Calculated properties

compound	symmetry	method	atomic volume [A^3/atom]	experiment
NaMo2O6	Fm-3m	r2SCAN	12.4	-
NaInS2	Pmc21	r2SCAN	26.9	NaInS2 (R-3m): volume 20.76 Å³/atom (diffraction)
Li2SrNF	Cmcm	r2SCAN+rVV10	13.5	-
layered LiFeO2	-	r2SCAN	9.1	-